compound  space group  system  method  volume [Å3/atom]  observed
monoclinic YSc3Al2N6  C2, No. 5  (001) biaxial strain, ε = -2%  MACE-MPA-0 (machine-learned potential)  11  -
monoclinic GaAl3P3As  Cm, No. 8  (001) biaxial strain, ε = -1%  GGA-PBEsol  21  -
FePdNiPt  P4/mmm  +1.2% biaxial strain in the (001) plane  GGA-PBEsol  13  -
tetragonal TiRh2Al  P4/mmm, No. 123  -  r²SCAN  14  -
zinc-blende mercuric telluride  -  -  GGA-PBEsol  35  volume = 33.85 Å³/atom (diffraction)
trigonal In2Ga2As3P  P3m1, No. 156  (10-10) biaxial strain, ε = +1%  GGA-PBE  26  -
beta-LiAl  Fd-3m  -  GGA-PBE  16  -
MnP-type PdSi  Pnma  -  LDA  14  volume = 14.65 Å³/atom (diffraction)
rhombohedral ScInN2  R-3m, No. 166  (0001) biaxial strain, ε = -0.5%  PET-OMAD-S+D3(BJ) (machine-learned potential)  11  -
orthorhombic manganese(II) tungstate (MnWO4)  Cmmm, No. 65  AFM, alternating (010) planes  GGA-PBEsol  10  MnWO4 (P2/c): volume = 11.58 Å³/atom (diffraction)
CsGeI2Br  Pmmm  -  GGA-PBE  41  -
hexagonal Ti3AlB2  P6_3/mmc, No. 194  -  GGA-PBE  14  -
orthorhombic Al3AsSb2  Imm2, No. 44  (001) biaxial strain, ε = -2%  GGA-PBE  27  -
tetragonal SrVAs2  I4/mmm, No. 139  -  PET-OMat-S (machine-learned potential)  22  -
monoclinic MnFePt2Ni4  C2/m, No. 12  uniaxially strained by +2.25% along [001]  GGA-PBE  13  -
rhombohedral InGa4N5  R3m, No. 160  (0001) biaxial strain, ε = +1.5%  PET-OMat-S (machine-learned potential)  13  -
tetragonal RbScRu2O6  I-42m, No. 121  -  GGA-PBEsol  11  -
tetragonal BST 50/50 (BaSrTi2O6)  P4mm, No. 99  (110) biaxial strain, ε = +1%  GGA-PBEsol  12  -
rhombohedral PbAl2HfO6  R32, No. 155  -  MACE-MPA-0 (machine-learned potential)  11  -
TeMoO6  P4/mmm  at 7.5 GPa  r²SCAN  13  -
hexagonal caesium calcium bromide (CsCaBr3)  P6_3/mmc, No. 194  -  GGA-PBEsol  36  -
alpha-lead monoxide  -  -  r2SCAN+D3(BJ)  20  volume = 19.83 Å³/atom (295 K, diffraction)
trigonal HfZrTiN3  P3m1, No. 156  (0001) biaxial strain, ε = +1%  GGA-PBEsol  11  -
tetragonal PbZnO2  P4/nmm, No. 129  -  rev-vdW-DF2  16  -